Computed values

With GGA-PBE, we obtain for Ni3Fe (Pmmn) a density of states within about 0.2 eV of the Fermi level of 0.891 states/eV per atom, a spin polarisation near the Fermi level of -63.79 %, a largest spin moment on one atom of 2.844 μB and an energy relative to the R-3m structure of -63.34 meV/atom. In the lab, Ni3Fe (Pm-3m) shows an ordered moment of 3 μB (for Fe, ordered alloy, approximate value, neutron scattering).
With GW (G₀W₀@PBE), we obtain for Al4Se3S (P3m1) a theoretical smallest direct gap of 3.344 eV.
With GGA-PBE, we obtain for LaBeSbO (P4/nmm) an energy of formation of -1.7 eV per atom.
With GGA-PBEsol, we obtain for AuPd2NiSi4 (Pm) a density of 8.344 g/cm³, a mean distance to the nearest neighbour of 2.385 Å, a lattice constant a of 8.104 Å, a lattice constant b of 3.512 Å, a lattice constant c of 8.154 Å and a β of the conventional cell of 95.08 °.
With GGA-PBEsol, we obtain for WMo2Si6 (C222) (+1.6% uniaxial strain along [010]) an energy relative to the unstrained cell of 3.875 meV/atom and a uniaxial stress, positive in tension of 5.831 GPa.
Calculations on Mn2FePtZn4 (Pmmm) (+1% uniaxial strain along [100]) with GGA-PBEsol yield a net moment of 1.1 μB per atom.
With r²SCAN, we obtain for Mn2AlB2 MAB phase (Cmmm) (remark: doubtful: it includes the strain energy of another functional's geometry) an energy of formation of -0.4 eV per atom.
With MS2, we obtain for Pb3Ga5 (C222) (remark: doubtful: it includes the strain energy of another functional's geometry) an energy of formation of 0.1 eV per atom.
With PET-OMat-S (machine-learned potential), we obtain for CuPt-ordered Ga2PAs (+0.8% uniaxial strain along [0001]) a volume of 22 Å³ per atom.
With GGA-PBE, we obtain for HfWO5 (I4mm) (at 9 GPa) a mean electron mass of 0.44 electron masses.
With r²SCAN, we obtain for B4N3P (Cm) a shortest distance from B to its first shell of neighbours of 1.580 Å and a longest distance from B to its first shell of neighbours of 1.795 Å.
Calculations on CdZnSe2 (P3m1) with PBEsol+D3(BJ)+SOC yield a theoretical smallest direct gap of 0.511 eV. When CdZnSe2 (alloy, F-43m) is measured, the band gap is 2.1 eV (experimental value quoted from Adachi's 2009 compilation).
Calculations on SnWS2Se2 (P3m1) (on the lattice of SnGeS2Se2) with r²SCAN yield a density of states within about 0.2 eV of the Fermi level of 0.295 states/eV per atom.
With AM05, we obtain for Ba2ZrPbO6 (P4/mmm) (+1.2% biaxial strain in the (001) plane) (remark: doubtful) a hole mass (harmonic mean over directions) of 1.387 m_e.
Calculations on Co3Cu2 (P-3m1) (+2.4% uniaxial strain along [0001]) with GGA-PBEsol yield a net moment of 0.9 μB per atom.
Calculations on MoVS4 (P-6m2) (+1.5% biaxial strain in the (0001) plane, other dimensions held) with rev-vdW-DF2 yield a net moment of 0.1 μB per atom.
Calculations on HgMnSTe (P4/mmm) (at 1.5 GPa) with SevenNet-0 (machine-learned potential) yield a volume of 23 Å³ per atom.
With GGA-PBEsol, we obtain for CsCl-type ScRu (at 16 GPa) (remark: without LO-TO splitting) a top optical phonon of 254 cm⁻¹.
Calculations on Na2BiSbO4 (C2) (C2 order with 67% unlike pairs) with GGA-PBE yield a volume of 16 Å³ per atom.
Calculations on stannite CuZn2InSe4 with LDA yield a volume of 23 Å³ per atom.
With SevenNet-l3i5 (machine-learned potential), we obtain for Ga4AlSbAs4 (I-4m2) (remark: without LO-TO splitting) a top optical phonon of 340 cm⁻¹.
Calculations on CsGeClI2 (Pmm2) with PET-MAD-S 1.6 (machine-learned potential) (remark: without LO-TO splitting) yield a top optical phonon of 276 cm⁻¹.
With GGA-PBE, we obtain for wurtzite InAs (P63mc) (-2% biaxial strain in the (0001) plane) a theoretical band gap of 0.0 eV. In experiments on InAs (wurtzite, P63mc), the band gap is 0.44 eV (nanostructure, 300 K, polarized photocurrent spectroscopy).
With GFN1-xTB (tight binding), we obtain for 3R-WS2 (R3m) (-1% uniaxial strain along [0001]) a hole mass (harmonic mean over directions) of 0.561 m_e, an energy relative to the unstrained cell of 0.408 meV/atom and a uniaxial stress, positive in tension of -0.807 GPa. In experiments on WS2 (single layer, P63/mmc), the hole mass is 0.39 m_e (monolayer, film, 300 K, parabolic fit of ARPES bands).
With PET-OMat-S (machine-learned potential), we obtain for MnFePtNi (Pmmm) a bulk modulus of 244 GPa.
With r²SCAN, we obtain for TaNbC2 (R-3m) (+3.6% biaxial strain in the (0001) plane) a density of states within about 0.2 eV of the Fermi level of 0.341 states/eV per atom and a mean Fermi velocity of 7.568 10⁵ m/s.
Calculations on NaCuCdTe2 (P-4m2) with GGA-PBEsol yield a theoretical smallest direct gap of 0.283 eV.
With GGA-PBEsol, we obtain for Ta2O5 (Pmmn) (+1.5% biaxial strain in the (001) plane) a lowest optical phonon at the zone centre (negative if imaginary) of -59.97 cm⁻¹.
With r²SCAN, we obtain for A15 Ta3Ge a density of 14.96 g/cm³, a mean distance to the nearest neighbour of 2.651 Å, a lattice constant a of 5.151 Å and a mean distance from the Ta site to its 14 nearest neighbours of 2.993 Å. When Ta3Ge (Fe3P type, I-4) is measured, the density is 14.83 g/cm³ (X-ray density, X-ray powder diffraction).
With LAK, we obtain for Cr2Fe2C (P4/mmm) (-2% uniaxial strain along [001]) (remark: doubtful: the average over energy may be far from the value at the Fermi level itself, and can even change the other way) a density of states within about 0.2 eV of the Fermi level of 0.776 states/eV per atom.
Calculations on V2O5 (I4/mmm) (at 12 GPa) with SevenNet-0 (machine-learned potential) yield a volume of 15 Å³ per atom. Measurements on V2O5 (Pmmn) at ambient pressure find a volume of 12.91 Å³/atom (diffraction).
With SCAN, we obtain for PdNi3Pt2Si2 (Pm) (on the lattice of PdNi3Ge2Si2) a theoretical band gap of 0.0 eV.